| formula | space group | case | theory | remark | result | experiment |
|---|---|---|---|---|---|---|
| monoclinic ordered Cd0.5Hg0.5Cl2 | C2/m, no. 12 | - | PBE+D3 | - | calculated lowest direct band-gap energy E_dir 2.653 eV | - |
| LiMgH3 | R3c | neutral Li-on-Mg antisite, 70-atom cell | PBEsol | - | total spin moment per cell 0.999 μ_B; highest spin moment of any atom 0.040 μ_B | - |
| 2H-SnS2 | - | 2D form, layer number N = 1 | HSE06@PBE | - | calculated lowest direct band-gap energy E_dir 2.659 eV | bulk SnS2 (P-3m1): smallest direct gap 2.88 eV (optical measurement) |
| Be9MgGa2 | P-62m | - | PBEsol | - | bulk modulus B 85 GPa | - |
| monoclinic W3Ge2Si4 | C2/m, no. 12 | (100) surface plane, 4.0 Å thin film | PBE | - | E_vac − EF 4.51 eV | - |
| zinc-blende BAs | - | (110) surface plane, 8.4 Å thin film | PBEsol | - | CBM depth below vacuum 4.84 eV | - |
| trigonal ordered In0.5Al0.5Sb | P3m1, no. 156 | (11-20) surface plane, 8.9 Å thin film | PBE0@PBE | - | CBM depth below vacuum 3.34 eV | - |
| ordered W0.5Mo0.5Te2 | - | P at the Te position (P_Te) (site 2 of 4) in a sheet, with 6.25% phosphorus | optB88-vdW | - | D(E) averaged from about 0.4 eV below to about 0.4 eV above EF 0.269 states/eV per atom | - |
| ZrTiO4 | Pmma | (100) surface, 5.8 Å film | PBE | - | CBM depth below vacuum 4.08 eV | - |
| GeSi4C | P3m1 | neutral F interstitial, 24-atom cell | r²SCAN | - | D(E) averaged from about 0.4 eV below to about 0.4 eV above EF 0.155 states/eV per atom | - |
| Cs2CaZnBr6 | Fm-3m | - | PET-OMat-S (machine-learned potential) | - | volume 34.5 A^3/atom | - |
| ilmenite-type CdSnO3 | - | (11-20) surface plane, 11.0 Å thin film | PET-OMAD-S+D3(BJ) (machine-learned potential) | - | surface energy per unit area 1.53 J m-2 | - |
| Ge2SSe | Pmc21 | sheet, 1 layer | rev-vdW-DF2 | - | valence band maximum below the vacuum level 4.79 eV | Ge2SSe (alloy, Pnma): ionisation energy 5.6 eV (XPS) |
| tetragonal NaZnSb | P4/nmm, no. 129 | (100) surface plane, 6.6 Å thin film | PBEsol | - | calculated bandgap energy 0.00 eV | - |
| monoclinic AgInBr4 | P2_1/c, no. 14 | - | r²SCAN | - | volume 29.4 A^3/atom | - |
| rhombohedral ordered Al0.5In1.5O3 | R3, no. 146 | - | PBE+D3(BJ) | doubtful: it includes the strain energy of another functional's geometry | E_f -1.91 eV atom⁻¹ | - |
| tetragonal BaAl4 | I4/mmm, no. 139 | - | PBEsol | - | volume 22.9 A^3/atom | - |
| trigonal MgHg2S2Se | P3m1, no. 156 | (11-20) surface plane, 6.4 Å thin film | HSE06@PBE | - | calculated bandgap energy 2.14 eV | - |
| orthorhombic BaSrF2I2 | Imma, no. 74 | - | PBE | - | CBM effective mass 0.35 m_e | - |
| monoclinic Al5InAs6 | Cm, no. 8 | - | PBEsol | - | E_f -0.39 eV atom⁻¹ | - |
| trigonal ordered In0.5Al0.5N | P3m1, no. 156 | - | LAK | - | calculated widest gap in the density of states around EF 1.708 eV; calculated electronic gap between occupied and empty levels 1.708 eV | In0.5Al0.5N (alloy, wurtzite, P63mc): optical gap 2.56 eV (film, sputtered on sapphire, degenerate n-type 10^20-10^21 cm-3, Burstein-Moss shifted) |
| MgCu2SnSe4 | C2/m | (100) surface, 19.0 Å film | PBE | - | D(E) averaged from about 0.2 eV below to about 0.2 eV above EF 0.319 states/eV per atom | - |
| TiN | - | Cl at the N position (Cl_N), 1 of 16 replaced | PBEsol | - | substitution energy E_sub 4.01 eV | - |
| Fe2SeTe | P-6m2 | (11-20) surface, 4.0 Å film | SevenNet-l3i5 (machine-learned potential) | - | surface energy per unit area 0.54 J m-2 | - |
| 3R-MoSSe | R3m, no. 160 | 2D form, number of layers: 4 | HSE06 | doubtful: the step to a band edge, which was taken from another method's bands, may not hold here | calculated lowest direct band-gap energy E_dir 0.513 eV | - |
| TaNbTiVO8 | Cm | - | r²SCAN | doubtful: it includes the strain energy of another functional's geometry | formation energy referenced to the Cm phases of Nb2TiVO8 and Ta2TiVO8 0.357 meV per atom | - |
| beta-BaZn2As2 | I4/mmm, no. 139 | (101) surface plane, 3.9 Å thin film | PBEsol | - | CBM depth below vacuum 3.41 eV | - |
| orthorhombic Hf3CN2 | Immm, no. 71 | - | r²SCAN | - | volume 11.9 A^3/atom | - |
| rhombohedral LiAgCl2 | R3m, no. 160 | (11-20) surface plane, 4.0 Å thin film | LDA | - | CBM depth below vacuum 3.36 eV | - |
| AgCu3O2 | - | slab model of the (0001) surface, thickness ≈ 12 Å, indices referred to the ordered cell, S substituted for the outermost O | LDA | - | valence band maximum below the vacuum level 5.38 eV | - |
| GaAl3PSbAs2 | Amm2 | neutral Al vacancy (next to 2 As, 1 P and 1 Sb), 32-atom cell, from the pure elements | PET-OMat-S (machine-learned potential) | - | formation enthalpy 2.76 eV | - |
| AgCuZn2 | P4/mmm | (110) surface, 4.3 Å film | PBE | - | surface energy per unit area 0.90 J m-2 | - |